DFT results

Compound & Space group & Case & Method & Volume per atom [Å³ per atom] & expt. \\
\hline
tetragonal ordered TiRu$_2$Ge$_{0.5}$Si$_{0.5}$ & No. 123 & - & DFT (r2SCAN) & 13.5 & - \\
cubic copper(I) bromide & No. 218 & - & r2SCAN+D4 & 20.5 & CuBr (F-43m): volume = 23.03 Å³/atom (diffraction) \\
cubic CrWF$_6$ & No. 225 & - & DFT (r2SCAN) & 15.3 & - \\
cubic Li$_4$Pd$_3$O$_8$ & No. 212 & non-spin-polarized & DFT (r2SCAN) & 9.8 & - \\
orthorhombic Li$_2$CoH$_7$ & No. 42 & - & DFT (r2SCAN) & 6.8 & - \\
rhombohedral Rb$_2$Hf(BO$_3$)$_2$ & No. 166 & - & DFT (r2SCAN) & 13.8 & - \\
tetragonal MnNiAs & No. 129 & - & DFT (r2SCAN) & 13.9 & - \\
LiMnAs & F-43m & - & DFT (r2SCAN) & 18.0 & LiMnAs (P4/nmm): volume = 18.72 Å³/atom (diffraction) \\
Ac2CuTcO6 & P21/c & - & r2SCAN+rVV10 & 12.9 & - \\
trigonal TiV$_2$MoC$_4$ & No. 156 & - & DFT (r2SCAN) & 9.5 & - \\
C15 YIr$_2$ & No. 227 & - & DFT (r2SCAN) & 17.9 & volume = 17.75 Å³/atom (diffraction) \\
PtI4 & I41/a & - & r2SCAN+rVV10 & 35.8 & PtI4 (Pbca): volume = 34.80 Å³/atom (diffraction) \\
rhombohedral Na$_2$GeTeO$_6$ & No. 146 & - & r2SCAN+rVV10 & 11.8 & Na2GeTeO6 (P-31c): volume = 11.96 Å³/atom (diffraction) \\
Rb2Mg3SiAs4 & C222 & - & DFT (r2SCAN) & 27.2 & - \\
tetragonal Sr$_3$Mn$_2$O$_7$ & No. 139 & - & r2SCAN+rVV10 & 11.9 & - \\
monoclinic Na$_4$FeO$_3$ & No. 12 & - & DFT (r2SCAN) & 17.3 & Na4FeO3 (Cc): volume = 14.99 Å³/atom (diffraction) \\